Simulation summary

| Formula | Symmetry | Case | Theory | Remark | Result | lab value |
|---|---|---|---|---|---|---|
| Ti8LiO13 | R-3, No. 148 | pressure: 8 GPa | DFT (PBE) | - | density of states within about 0.4 eV of the Fermi level 0.285 states/eV per atom | - |
| CrWVN3 | P3m1, No. 156 | using the TaWCrN3 cell parameters | DFT (r2SCAN) | - | density of states within about 0.2 eV of the Fermi level 0.168 states/eV per atom; spin polarisation near the Fermi level 34.00 %; largest spin moment on one atom 3.603 μB | - |
| WSeS | P-6m2, No. 187 | - | PBE+D3(BJ) | - | mean electron mass 0.57 electron masses | - |
| PbNi4MgSi2 | P-6m2, No. 187 | - | DFT (PBE) | doubtful: it includes the strain energy of another functional's geometry | energy of formation -0.27 eV per atom | - |
| Janus SnSSe | P3m1, No. 156 | - | B3PW91 | - | calculated smallest direct gap 2.276 eV | - |
| delta-CuTi | - | uniaxial [100] strain of +3.6% | DFT (PBEsol) | - | lowest optical phonon at the zone centre (negative if imaginary) 202.2 cm⁻¹ | - |
| SnSiC2 | P-4m2, No. 115 | biaxially strained by +2.4% in the (001) plane | DFT (PBE) | - | lattice constant a 3.407 Å; lattice constant c 4.669 Å; density 5.235 g/cm³; mean distance to the nearest neighbour 2.017 Å; shortest distance from Si to its first shell of neighbours 1.964 Å; longest distance from Si to its first shell of neighbours 1.964 Å | - |
| In2CuCo | P4/mmm, No. 123 | - | SevenNet-0 (machine-learned potential) | not the ground state; doubtful: it relaxed to a cell whose proportions differ from the given one's by over 8% | shear modulus (Hill average) 18.33 GPa; Young's modulus (Hill average) 52.13 GPa; elastic constant C11 123.0 GPa; elastic constant C12 108.5 GPa; elastic constant C13 104.7 GPa; elastic constant C33 125.6 GPa | - |
| TiHfMoSi6 | P2 | - | DFT (r2SCAN) | - | volume 14.4 Å³ per atom | - |
| GeCrTe3 | - | ultrathin sheet | DFT (LDA) | doubtful: the gap is so narrow that the bands may be inverted | hole mass (harmonic mean over directions) 0.143 m_e | - |
| Dion–Jacobson layered perovskite Nb2LaCsO7 | - | [100] axis strained by +2%, remaining dimensions unchanged | HSE06@PBE | - | calculated smallest direct gap 3.755 eV | - |
| monoclinic WZnO4 | - | uniaxial [010] strain of -1% | DFT (PBE) | doubtful | hole mass (harmonic mean over directions) 1.657 m_e | - |
| VTaS5 | I4mm, No. 107 | - | DFT (LDA) | doubtful: it includes the strain energy of another functional's geometry | energy of formation -0.58 eV per atom | - |
| Mo4W2TaNb | R-3m, No. 166 | - | DFT (PBEsol) | - | density 13.39 g/cm³; mean distance to the nearest neighbour 2.740 Å; lattice constant a 4.480 Å; lattice constant c 21.94 Å; mean distance from the Nb site to its 8 nearest neighbours 2.741 Å | - |
| Al4YN5 | I4/m, No. 87 | - | PET-OMAD-S (machine-learned potential) | - | bulk modulus 235 GPa | - |
| Sn2HfSe6 | - | ultrathin sheet, under an in-plane biaxial strain of -0.75% | DFT (PBEsol) | - | ionization potential 5.76 eV | - |
| AlGaCu2Te4 | I-4, No. 82 | - | PET-OMat-S+D3(BJ) (machine-learned potential) | - | bulk modulus 56 GPa | - |
| NaCl | - | uniaxial [111] strain of +3% | DFT (PBE) | - | calculated smallest direct gap 5.096 eV | unstrained NaCl (rocksalt, Fm-3m): band gap = 8.4 eV (80 K, direct, Γ15(3/2)-Γ1 interband threshold, optical absorption) |
| InTe | I4/mcm, No. 140 | - | DFT (PBEsol) | - | bulk modulus 26 GPa | bulk modulus = 28.7 GPa (high-pressure diffraction) |
| GaInS2 | - | ultrathin sheet | DFT (PBE) | doubtful | ionization potential 6.10 eV | - |
| GeSnSe4 | - | ultrathin sheet | hybrid DFT (HSE06) | doubtful: the step to a band edge, which was taken from another method's bands, may not hold here | electron affinity 5.25 eV | - |
| Ti3CN | R-3, No. 148 | - | DFT (PBEsol) | - | density 4.984 g/cm³; mean distance to the nearest neighbour 2.077 Å; lattice constant a 5.199 Å; lattice constant c 14.48 Å; mean distance from the Ti site to its 4 nearest neighbours 2.102 Å | - |
| PtCoSi | Pm | - | MACE-MPA-0 (machine-learned potential) | without LO-TO splitting | top optical phonon 403 cm⁻¹ | - |
| NiCoB2 | P4/mmm, No. 123 | - | DFT (PBE) | - | net moment 0.18 μB per atom | - |